First-principles data

PBEsol run on rhombohedral CoFe3Ni4 (R3m), Cu dopant on a Ni site (Cu(Ni)) (site 3 of 4), dopant: Cu, 6.25% finished: length of lattice vector a = 2.455 Å, cell parameter along the c axis = 48.53 Å, ⟨d⟩ from the doped site to its 12 NNs = 2.469 Å, lattice volume change on a per-atom basis = 0.088 %
r2SCAN run on rhombohedral CuK5Sb2 (R-3m), Zn dopant on a Cu site (Zn(Cu)), 1 of 4 replaced finished: length of lattice vector a = 5.977 Å, cell parameter along the c axis = 28.23 Å, ⟨d⟩ from the doped site to its 2 NNs = 2.513 Å, lattice volume change on a per-atom basis = 1.728 %
r2SCAN run on chalcopyrite N2SiZn, Mg dopant on a Zn site (Mg(Zn)), 1 of 10 replaced finished: length of lattice vector a = 4.452 Å, cell parameter along the c axis = 8.281 Å, ⟨d⟩ from the doped site to its 4 NNs = 2.057 Å, lattice volume change on a per-atom basis = 0.307 %
HSE06 run on ZrGeO4 (I41/amd) finished: length of lattice vector a = 6.701 Å, cell parameter along the c axis = 6.257 Å, density = 5.386 g/cc, mean nearest-neighbor separation = 1.804 Å, separation of the closest pair of atoms = 1.740 Å [experiment: a = 6.694, c = 6.265 Å (powder, X-ray diffraction)]
r2SCAN run on hexagonal Al3Ni2Sc (P6_3/mmc), Au dopant on a Ni site (Au(Ni)), 1 of 16 replaced finished: length of lattice vector a = 4.059 Å, cell parameter along the c axis = 12.52 Å, ⟨d⟩ from the doped site to its 7 NNs = 2.621 Å, lattice volume change on a per-atom basis = 1.177 %
r2SCAN run on B2 RhAl (Pm-3m) finished: length of lattice vector a = 2.977 Å [experiment: a = 2.981 Å (B2)]
r2SCAN run on orthorhombic CdF7TlZr (Cmcm) finished: length of lattice vector a = 6.833 Å, lattice parameter b = 11.07 Å, cell parameter along the c axis = 8.510 Å [experiment: a = 6.784 Å (single crystal, single-crystal X-ray diffraction, on the paper's own axes)]
r2SCAN run on orthorhombic GePtZr (Pnma) finished: length of lattice vector a = 6.697 Å, lattice parameter b = 3.987 Å, cell parameter along the c axis = 7.698 Å, density = 11.60 g/cc, mean nearest-neighbor separation = 2.617 Å, average distance from Pt to its 12 nearest neighbors = 2.886 Å [experiment: a = 6.658, b = 3.975, c = 7.665 Å (powder XRD, on the paper's own axes)]
r2SCAN run on ZrS (P4/nmm), Au substituting for Zr, 1 in 16 finished: length of lattice vector a = 3.593 Å, cell parameter along the c axis = 5.664 Å, ⟨d⟩ from the doped site to its 6 NNs = 2.848 Å, lattice volume change on a per-atom basis = 1.609 %
r2SCAN run on orthorhombic AsNb10Sn3Ta2 (Pmmm), Pb dopant on a Sn site (Pb(Sn)) (next to 10 Nb and 2 Ta), 1 of 6 replaced finished: length of lattice vector a = 5.246 Å, lattice parameter b = 5.289 Å, cell parameter along the c axis = 10.53 Å, ⟨d⟩ from the doped site to its 12 NNs = 2.981 Å, lattice volume change on a per-atom basis = 0.367 %
r2SCAN run on tetragonal SrZn11 (I4_1/amd) finished: length of lattice vector a = 10.59 Å, cell parameter along the c axis = 6.815 Å [experiment: a = 10.749, c = 6.899 Å (298 K, diffraction)]
r2SCAN+D3(BJ) run on gamma-InSe (R3m), Na dopant on a Se site (Na(Se)) (site 2 of 2), 1 of 14 replaced finished: length of lattice vector a = 3.977 Å, cell parameter along the c axis = 25.89 Å, ⟨d⟩ from the doped site to its 3 NNs = 2.923 Å, lattice volume change on a per-atom basis = -0.315 %
r2SCAN run on rhombohedral Al4C3 (R-3m), S substituting for C (6-fold site), 1 in 21 finished: length of lattice vector a = 3.372 Å, cell parameter along the c axis = 25.03 Å, ⟨d⟩ from the doped site to its 6 NNs = 2.497 Å, lattice volume change on a per-atom basis = 2.435 %
r2SCAN run on rhombohedral Al4Ge2RhY (R-3m), Ni dopant on a Rh site (Ni(Rh)), 1 of 4 replaced finished: length of lattice vector a = 4.090 Å, cell parameter along the c axis = 31.42 Å, ⟨d⟩ from the doped site to its 8 NNs = 2.451 Å, lattice volume change on a per-atom basis = -0.807 %
r2SCAN run on Sr4IrO6 (R-3c) finished: length of lattice vector a = 9.774 Å, cell parameter along the c axis = 11.88 Å, density = 6.473 g/cc, mean nearest-neighbor separation = 2.246 Å, average distance from Ir to its 6 nearest neighbors = 2.066 Å [experiment: a = 9.74, c = 11.9 Å (K4CdCl6 type, X-ray diffraction)]
r2SCAN run on orthorhombic IrO8V2W (Imm2), Mo dopant on a vanadium site (Mo(V)) (site 2 of 2), 1 of 6 replaced finished: length of lattice vector a = 6.559 Å, lattice parameter b = 6.691 Å, cell parameter along the c axis = 5.821 Å, ⟨d⟩ from the doped site to its 6 NNs = 1.989 Å, lattice volume change on a per-atom basis = 1.004 %
PBEsol run on hexagonal Ni3Pt (P6_3/mmc) finished: length of lattice vector a = 5.097 Å, cell parameter along the c axis = 4.151 Å
r2SCAN run on hexagonal Nb3Se4 (P6_3/m), Si dopant on a Nb site (Si(Nb)), 1 of 12 replaced finished: length of lattice vector a = 9.989 Å, cell parameter along the c axis = 3.486 Å, ⟨d⟩ from the doped site to its 8 NNs = 2.823 Å, lattice volume change on a per-atom basis = -0.573 %
r2SCAN run on In2AlAs2Sb (Cm), Si substituting for As (next to 1 Al and 3 In), 1 in 12 finished: length of lattice vector a = 14.35 Å, lattice parameter b = 4.254 Å, cell parameter along the c axis = 6.174 Å, ⟨d⟩ from the doped site to its 4 NNs = 2.525 Å, lattice volume change on a per-atom basis = -0.197 %
r2SCAN run on LaIrSiP (P4/nmm) finished: length of lattice vector a = 4.149 Å, cell parameter along the c axis = 9.307 Å
HSE06 run on Ga2Si2O7 (P21/c), Pb substituting for Ga, 1 in 8 finished: length of lattice vector a = 4.740 Å, lattice parameter b = 9.535 Å, cell parameter along the c axis = 5.631 Å, ⟨d⟩ from the doped site to its 5 NNs = 2.252 Å, lattice volume change on a per-atom basis = 2.568 %
r2SCAN run on triclinic Cd4Hg3S6Se (P1), Te dopant on a S site (Te(S)) (site 6 of 6), 1 of 12 replaced finished: length of lattice vector a = 4.234 Å, lattice parameter b = 9.437 Å, cell parameter along the c axis = 10.36 Å, ⟨d⟩ from the doped site to its 4 NNs = 2.786 Å, lattice volume change on a per-atom basis = 2.342 %
HSE06 run on monoclinic FSiSr (C2/m) finished: length of lattice vector a = 6.909 Å, lattice parameter b = 3.995 Å, cell parameter along the c axis = 9.060 Å, density = 3.700 g/cc, mean nearest-neighbor separation = 2.475 Å, average distance from Si to its 3 nearest neighbors = 2.462 Å
r2SCAN+D3(BJ) run on monoclinic MoReS3Te (Pm), P dopant on a S site (P(S)) (site 1 of 3), dopant: P, 16.7% finished: length of lattice vector a = 5.529 Å, lattice parameter b = 3.322 Å, cell parameter along the c axis = 6.675 Å, ⟨d⟩ from the doped site to its 3 NNs = 2.427 Å, lattice volume change on a per-atom basis = 0.348 %
r2SCAN run on hexagonal AuZn4Zr (P6/mmm), Nb dopant on a Zr site (Nb(Zr)), 1 of 6 replaced finished: length of lattice vector a = 4.284 Å, cell parameter along the c axis = 5.980 Å, ⟨d⟩ from the doped site to its 14 NNs = 2.893 Å, lattice volume change on a per-atom basis = -0.799 %
r2SCAN run on Li2ClBr (I-42d), Te substituting for Cl, 1 in 8 finished: length of lattice vector a = 5.651 Å, cell parameter along the c axis = 11.59 Å, ⟨d⟩ from the doped site to its 4 NNs = 2.742 Å, lattice volume change on a per-atom basis = 3.211 %
PBEsol run on monoclinic AuLiS2 (C2/m), P dopant on a S site (P(S)), dopant: P, 8.33% (remark: doubtful) finished: length of lattice vector a = 7.725 Å
HSE06 run on rhombohedral Ge3Pt5Si2Ti5 (R3m), Hf dopant on a Ti site (Hf(Ti)) (site 5 of 5), dopant: Hf, 20% finished: length of lattice vector a = 4.199 Å, cell parameter along the c axis = 51.49 Å, ⟨d⟩ from the doped site to its 4 NNs = 2.633 Å, lattice volume change on a per-atom basis = 2.239 %
r2SCAN run on tetragonal AgPd5Se (P4/mmm) finished: length of lattice vector a = 4.002 Å, cell parameter along the c axis = 7.080 Å
r2SCAN run on tetragonal MoO6Sn2 (P4_2/mnm) finished: length of lattice vector a = 4.723 Å, cell parameter along the c axis = 9.621 Å
r2SCAN+D3(BJ) run on monoclinic GeS3Se5Sn3 (Pm), Br dopant on a Se site (Br(Se)) (site 1 of 5), 1 of 10 replaced finished: length of lattice vector a = 6.428 Å, lattice parameter b = 3.727 Å, cell parameter along the c axis = 12.36 Å, ⟨d⟩ from the doped site to its 3 NNs = 2.865 Å, lattice volume change on a per-atom basis = 1.472 %
r2SCAN run on orthorhombic La4Pt3Zn (Pmm2), Hg dopant on a Zn site (Hg(Zn)), 1 of 4 replaced finished: length of lattice vector a = 4.014 Å, lattice parameter b = 4.631 Å, cell parameter along the c axis = 11.20 Å, ⟨d⟩ from the doped site to its 9 NNs = 3.174 Å, lattice volume change on a per-atom basis = 0.666 %